{"compound": "MgCdSi2P4", "space_group": "No. 82", "method": "HSE06 hybrid DFT", "theoretical minimum direct band gap [eV]": 2.11}
{"compound": "Mg6SeS5", "space_group": "No. 12", "method": "HSE06 hybrid DFT", "theoretical minimum direct band gap [eV]": 3.63, "theoretical band gap with SOC [eV]": 3.48, "crystallographic density D_x [g/cm^3]": 2.96, "energy relative to competing phases [meV per atom]": 10}
{"compound": "CuGa2AsS2", "space_group": "No. 119", "method": "r2SCAN meta-GGA", "theoretical minimum direct band gap [eV]": 0.38}
{"compound": "B1 calcium telluride", "method": "HSE06 hybrid DFT", "theoretical minimum direct band gap [eV]": 3.51}
{"compound": "LaCuOSe", "space_group": "P4/nmm", "measured": "band gap 2.8 eV (ZrCuSiAs type)", "method": "HSE06 hybrid DFT", "theoretical minimum direct band gap [eV]": 2.72, "theoretical band gap with SOC [eV]": 2.63}
{"compound": "weberite-type Ba2U2O7", "method": "HSE06 hybrid DFT", "theoretical minimum direct band gap [eV]": 3.63}
{"compound": "CdAlAsS", "space_group": "No. 160", "method": "HSE06 hybrid DFT", "theoretical minimum direct band gap [eV]": 2.10, "crystallographic density D_x [g/cm^3]": 4.28, "energy relative to competing phases [meV per atom]": -25}
{"compound": "K2Sb4O11", "space_group": "No. 12", "method": "HSE06 hybrid DFT", "theoretical minimum direct band gap [eV]": 4.01, "crystallographic density D_x [g/cm^3]": 4.65, "energy relative to competing phases [meV per atom]": -12}
{"compound": "Cu2SiTe3", "space_group": "No. 9", "method": "HSE06 hybrid DFT", "theoretical minimum direct band gap [eV]": 1.00, "theoretical band gap with SOC [eV]": 0.67}
{"compound": "Ba4SrO5", "space_group": "No. 166", "method": "HSE06 hybrid DFT", "theoretical minimum direct band gap [eV]": 3.46}
{"compound": "Tl2TiF6", "space_group": "No. 164", "method": "HSE06 hybrid DFT", "theoretical minimum direct band gap [eV]": 5.23}
{"compound": "ramsdellite titanium dioxide", "space_group": "No. 62", "measured": "TiO2 (anatase, I41/amd): smallest direct gap 3.98 eV (experiment quoted from earlier work)", "method": "HSE06 hybrid DFT", "theoretical minimum direct band gap [eV]": 4.32}